Simulation summary

## Ti6InSb2 [P-62m]
r2SCAN results
volume per atom: 19.0 Å^3/atom

## Al3Co2Mo [P4/mmm, No. 123]
PBEsol results
volume per atom: 12.5 Å^3/atom

## strontium hexafluoroplumbate [R-3m, No. 166]
PBEsol results
volume per atom: 14.4 Å^3/atom
measured: SrPbF6 (P42/mmc): volume 15.20 Å³/atom (diffraction)

## chalcopyrite CuGaSe2 [I-42d], at 4 GPa
r2SCAN+D3(BJ) results
volume per atom: 20.4 Å^3/atom
measured: CuGaSe2 (I-42d) at ambient pressure: volume 21.76 Å³/atom (293 K, diffraction)

## K2Li2SeTe [P4mm], -2.4% uniaxial strain along [110]
LDA results
volume per atom: 24.6 Å^3/atom

## SnGe4Si7 [P3m1]
HISS results
volume per atom: 21.7 Å^3/atom

## lithium thioantimonate [I-42m, No. 121]
r2SCAN results
volume per atom: 21.8 Å^3/atom

## BiScS3 [P21/m]
r2SCAN results
volume per atom: 25.8 Å^3/atom